1. Al2Cs2Sb2S in C2/m, No. 12: PBEsol0 theoretical Eg^dir 2.203 eV
2. Al3CoPt2Ti3 in P-62m, No. 189: PBEsol+SOC theoretical band gap 0.00 eV
3. Mg3BeO4 in I-42m, No. 121: DFT-r2SCAN CBM effective mass 0.38 m0
4. LiCsTe in P4/nmm, No. 129: MACE-MPA-0 (machine-learned potential) V/N 36.3 Å3/atom
5. Sn5S2Te3 in Cm, No. 8: DFT (LDA) V/N 27.5 Å3/atom
6. VNb in Fd-3m, on the lattice of TaNb: AM05 DOS within ~0.2 eV of EF 1.903 states/eV per atom, Fermi-surface average of vF 3.491 10⁵ m/s, spin polarization near the Fermi level -10.07 %
7. t-zirconia: DFT-r2SCAN (remark: doubtful: two programs disagree under PBEsol) V/N 11.3 Å3/atom [lab value: volume 11.16 Å³/atom (diffraction)]
8. Sn2SiS2Se4 in P3m1, No. 156, at 3 GPa: HSE06+D3 lowest Γ-point phonon frequency excluding acoustic modes (imaginary reported as negative) 25.83 cm⁻¹
9. zircon-type hafnium silicate, +1% biaxial strain parallel to (100): WC V/N 10.9 Å3/atom [lab value: unstrained HfSiO4 (I41/amd): volume 10.73 Å³/atom (diffraction)]
10. Hf2SnAs3 in P-4m2: SevenNet-0 (machine-learned potential) bulk modulus K 111 GPa
11. Ga2CdS3Se in P1, No. 1: DFT-r2SCAN CBM effective mass 0.22 m0
12. V3Mo3Al2C4 in P-3m1: SOGGA DOS within ~0.4 eV of EF 0.666 states/eV per atom
13. Ga2Ca in P63/mmc, No. 194: DFT-PBEsol DOS within ~0.4 eV of EF 0.154 states/eV per atom, Drude plasma energy ħω_p averaged over directions 2.384 eV, in-plane Drude plasma frequency 2.651 eV, intraband plasma energy for polarisation parallel to the c axis 1.730 eV, direction-averaged ρλ 55.51 10⁻¹⁶ Ω m², basal-plane ρλ 45.99 10⁻¹⁶ Ω m²
14. Al5ScN6 in P-4m2, No. 115, -1.6% biaxial strain parallel to (110): DFT-HSE06 theoretical band gap 3.80 eV
15. silver aluminum sulfide (AgAlS2) in Pna21, No. 33, at 4 GPa: DFT-PBEsol (remark: without LO-TO splitting) highest-frequency Γ mode without LO–TO splitting 479 cm⁻¹
16. NaKCsP in P-3m1, No. 164: DFT-PBEsol (remark: doubtful: it relaxed to a cell whose proportions differ from the given one's by over 8%) hole effective mass (harmonic mean over directions) 1.187 m0, shear modulus (VRH average) 7.47 GPa, Young's modulus (Voigt–Reuss–Hill average) 18.10 GPa, elastic constant C11 33.18 GPa, elastic constant C12 11.02 GPa